Computed values

When a tetragonal strontium carbide(110) slab [I4/mmm] (5.8 Å film) is calculated with r2SCAN+D3(BJ), the calculated bandgap is 2.3 eV.
We ran GGA-PBE on a NiPtV(010) slab [Imm2] (5.5 Å film) and found that its work function Φ is 4.5 eV.
When ZnMg₃Se₄ [Pm3̄m] is calculated with SevenNet-l3i5 (machine-learned potential), the mean atomic volume is 21 Å³/atom.
We ran AM05 on a tantalum-on-tungsten substitution in Al₁₂W [Im3̄] (1 in 4) and found that its density of states within about 0.4 eV of the Fermi energy is 0.370 states/eV per atom.
When a MoW(100) slab [Cmmm] (7.9 Å film) is calculated with GGA-PBEsol, the density of states within about 0.2 eV of the Fermi energy is 1.300 states/eV per atom.
We ran r2SCAN meta-GGA on a copper-on-cobalt substitution in Co₂CsAs₂ [I4/mmm] (1 in 10) and found that its cell length a is 3.835 angstrom, its cell length c is 14.89 angstrom, its mean dopant–neighbour distance over the 4 closest atoms is 2.369 angstrom and its relative change in mean atomic volume is 1.752 %.
When neutral antisite selenium on the cadmium sublattice in CdPd₅Se [P4/mmm] (28-atom cell) is calculated with r2SCAN meta-GGA, the density of states within about 0.4 eV of the Fermi energy is 0.471 states/eV per atom.
We ran r2SCAN meta-GGA on a neutral silicon vacancy defect (next to 4 Ge) in Si₃CGe₂ [P3m1] (24-atom cell, from the pure elements) (remark: doubtful: it includes the strain energy of another functional's geometry) and found that its formation enthalpy is 1.7 eV.
We ran MACE-MPA-0 (machine-learned potential) on NbTa₃N₄O₄ [Cm] and found that its G_VRH is 63.97 GPa, its isotropic Young's modulus in the Voigt–Reuss–Hill (VRH) scheme is 173.3 GPa and its isotropic Poisson ratio (VRH) is 0.355.
We ran r2SCAN meta-GGA on an orthorhombic barium bromide(001) slab [Pnma] (4.9 Å film) and found that its E_vac − E_CBM is 2.1 eV.
When an atomically thin sheet of tungstenite (tungsten disulfide) [P6₃/mmc] (1 layer) is calculated with r2SCAN+rVV10, the VBM depth below vacuum is 5.9 eV. Experimentally, WS2 (R3m) has an ionisation energy of 5.74 eV (film, 1 layer).
When Pt₃Cs₂S₄ [Fmmm] is calculated with PET-OMat-S (machine-learned potential), the mean atomic volume is 29 Å³/atom. Experiment gives Pt3Cs2S4 (Fmmm) a volume of 26.22 Å³/atom (diffraction).
We ran rVV10 on an atomically thin sheet of α-germanium monosulfide (5 layers) and found that its average nearest-neighbor distance is 2.479 angstrom, its separation of the outermost nuclei along the surface normal is 24.20 angstrom and its avg. interlayer spacing is 5.390 angstrom.
When a neutral N vacancy in Ti2CN [Pmm2] (32-atom cell, from the pure elements) is calculated with MACE-MPA-0 (machine-learned potential), the formation enthalpy is 2.9 eV.
When Al₄GaInAs₆ [C222] is calculated with GFN1-xTB (tight binding), the longitudinal sound velocity vl (polycrystalline) is 4.559 km/s, the shear sound speed (polycrystalline) is 2.251 km/s and the Debye temperature ΘD from the average sound velocity is 266.0 K.
We ran MACE-MPA-0+D3(BJ) (machine-learned potential) on In₂AlScO₆ [R3] and found that its mean atomic volume is 11 Å³/atom.
We ran r2SCAN+SOC on a neutral H interstitial in Tl2WCl6 [Fm-3m] (36-atom cell) (remark: doubtful) and found that its density of states within about 0.4 eV of the Fermi energy is 0.705 states/eV per atom.
When Sc₂YN₃ [Pmmm] is calculated with GGA-PBE, the G_VRH is 136.5 GPa and the isotropic Young's modulus in the Voigt–Reuss–Hill (VRH) scheme is 327.2 GPa.
We ran GGA-PBEsol on an atomically thin sheet of NiCoO₄ [P2/m] (2 layers) and found that its total magnetic moment per atom is 0.2 μB/atom.
When an atomically thin sheet of rhombohedral antimony selenide [R3̄m] (2 layers) is calculated with PBE+D3(BJ), the E_vac − E_CBM is 4.9 eV. In the lab, Sb2Se3 (Pnma) shows an electron affinity of 4.15 eV.
We ran PET-OMat-S (machine-learned potential) on Ag substituting for Ti in HfTiC [Cmmm] (1 in 8) and found that its substitution energy is 2.8 eV.
When cubic antiperovskite PbCa₃O is calculated with HSE06@PBE, the calculated largest gap near EF is 0.494 eV and the calculated HOMO-LUMO gap is 0.494 eV.
We ran DFT-LDA on the (100) surface of SrNi2Ge2 [I4/mmm] (12.4 Å film) and found that its work function Φ is 4.1 eV.
We ran GGA-PBE on Ga2AuBi3 [P6/mmm] and found that its density of states within about 0.2 eV of the Fermi energy is 0.480 states/eV per atom.
We ran GGA-PBEsol on Ge substituting for Cu in NiCu [Pm-3m] (25% Ge) and found that its density of states within about 0.4 eV of the Fermi energy is 0.614 states/eV per atom.
We ran GGA-PBEsol on TaZr [Cmmm] and found that its calculated bandgap is 0.0 eV.
When the (110) surface of zinc-blende GaSb [F-43m] (11.0 Å film) is calculated with PET-OMat-S+D3(BJ) (machine-learned potential), the E_surf is 0.7 J/m^2.
We ran PBEsol+U on MoN [P63/mmc] and found that its density of states within about 0.4 eV of the Fermi energy is 0.367 states/eV per atom.
When Al₂Mo₃Ta₃C₄ [P3m1] is calculated with SCAN, the density of states within about 0.4 eV of the Fermi energy is 0.412 states/eV per atom.
When a (112̄0)-oriented film of AlHf (about 8 Å thick, with Mn for the outermost Al) is calculated with r2SCAN meta-GGA, the work function Φ is 3.3 eV.
When Al12As9Sb2P [Pm] is calculated with GGA-PBE, the mean atomic volume is 24 Å³/atom.
When a silicon-on-arsenic substitution in Ni₂CaAs₂ [I4/mmm] (1 in 10) is calculated with PET-OMAD-S (machine-learned potential), the substitution energy is -0.2 eV.